RbKSc2S4 [P-6m2] by PET-OMAD-S (machine-learned potential) -> ΔH_f -1.80 eV/atom
Ga2S2Te [I4_1md] by DFT (LDA) -> ΔH_f -0.61 eV/atom
LaY2Cd [Pmm2] by HISS+SOC -> calculated bandgap energy 0.00 eV
Sc4As3S [Cmmm], -1% equibiaxial strain in (001) by DFT (PBEsol) -> lowest zone-center optical phonon frequency (negative if imaginary) 114.2 cm-1
Rb2TlCO3F [P21/m] by DFT (PBEsol) -> mean clamped-ion dielectric constant 2.988, static refractive index n(0) averaged over directions 1.728
Sc4AsSb2Bi [P2/m], -3.6% equibiaxial strain in (001) by hybrid DFT (HSE06) -> volume 23.4 Å³/atom
NaZnAsO4 [I-4], -1% axial strain in the [100] direction by DFT (PBEsol) -> volume 14.4 Å³/atom
VNi6Bi [P4/mmm], -1% biaxial strain in the (001) plane by DFT (r2SCAN) -> volume 12.2 Å³/atom
Ta2WSiC4 [P3m1], +1.6% biaxial strain in the (0001) plane by r²SCAN+SOC -> density of states N(E) averaged over approximately E_F ± 0.2 eV 0.486 states/eV per atom, strain energy per atom 6.647 meV atom⁻¹, average in-plane stress (tensile positive) 5.022 GPa
BaMgAu [P4/nmm] by r²SCAN+rVV10+SOC (remark: doubtful: it relaxed to a cell whose proportions differ from the given one's by over 8%) -> density of states N(E) averaged over approximately E_F ± 0.2 eV 0.721 states/eV per atom
ordered Sn0.1Si0.5Ge0.4 [Imm2] by GFN1-xTB (tight binding) -> volume 23.8 Å³/atom
BaSr3Pd [Pm-3m] by DFT (r2SCAN) -> ΔH_f -0.28 eV/atom
ordered In0.25Ga0.75Sb [P-43m] by hybrid DFT (HSE06) -> calculated bandgap energy 0.44 eV [experimental value: In0.25Ga0.75Sb (alloy, F-43m): band gap 0.5 eV (polycrystal, 300 K, electrical and optical)]
Mo3Ru5 [P-6m2] by r²SCAN-L -> density of states N(E) averaged over approximately E_F ± 0.2 eV 0.934 states/eV per atom
SrRu3Ga2 [P6/mmm] by PET-OMat-S (machine-learned potential) -> bulk modulus B 127 GPa
Ir4In4AlB [C2/m] by DFT (PBEsol) (remark: doubtful: the cell and its end members may not have kept one structure) -> excess enthalpy over a mechanical mixture of Immm Ir2In2B and Immm Ir2In2Al -23.18 meV atom⁻¹
HfRhPtZn [I-4m2] by DFT (PBEsol) -> ⟨ρλ⟩ (orientational average) 13.82 10⁻¹⁶ Ω m², basal-plane ρλ 42.41 10⁻¹⁶ Ω m², ρ_0 × λ (∥ c) 5.887 10⁻¹⁶ Ω m², Poisson's ratio (Voigt–Reuss–Hill average) 0.336, longitudinal sound speed in the polycrystalline material 4.560 km/s, shear sound speed (polycrystalline) 2.265 km/s
CuC2N3 [Cmcm] by HSE06+D3 -> volume 14.8 Å³/atom
RbAgSe [P4/nmm] by DFT (PBEsol) -> volume 27.0 Å³/atom
Nb5Mo3 [P4/mmm], at 6 GPa by DFT (r2SCAN) -> density of states N(E) averaged over approximately E_F ± 0.2 eV 0.711 states/eV per atom
Y2InCu3O6 [C2/m], under 4 GPa by DFT (PBEsol) -> volume 14.2 Å³/atom
Al4AsS3 [I4/mmm], +3.6% uniaxial strain along [001] by TM -> density of states N(E) averaged over approximately E_F ± 0.2 eV 0.316 states/eV per atom, strain energy per atom 8.035 meV atom⁻¹, uniaxial stress (+ tensile, − compressive) 4.021 GPa
Cs4ZnSb2 [R-3m] by PBEsol+SOC -> volume 50.6 Å³/atom
ordered Sc0.4Ga0.6N [Imm2] by DFT (PBEsol) -> ΔH_f -0.98 eV/atom
LaCuGa3 [Fmm2] by SG4 -> volume 18.6 Å³/atom [experimental value: LaCuGa3 (I4mm): volume 19.17 Å³/atom (293 K, diffraction)]
BaPtZn [Cmcm] by DFT (r2SCAN) -> density of states N(E) averaged over approximately E_F ± 0.4 eV 0.436 states/eV per atom
MoSiC2 [P6_3mc] by HSEsol+SOC -> calculated bandgap energy 0.00 eV
InGaAl2N4 [Amm2] by DFT (PBEsol) -> calculated bandgap energy 1.62 eV
In3GaSeS3 [Pm], -1% equibiaxial strain in (001) by hybrid DFT (HSE06) -> calculated E_g^dir 2.554 eV, strain energy per atom 0.670 meV atom⁻¹, average in-plane stress (tensile positive) -0.429 GPa
HgBiOS [C2] by MACE-MPA-0 (machine-learned potential) (remark: without LO-TO splitting) -> maximum zone-center phonon frequency (no LO-TO splitting) 475 cm-1
Na2CdGeS4 [I-42m] by DFT (LDA) -> conduction-band effective mass 0.48 mₑ
AlGaAsSb [Cc] by hybrid DFT (HSE06) -> average distance between Al and its 4 nearest neighbours 2.566 Å, average distance between Ga and its 4 nearest neighbours 2.563 Å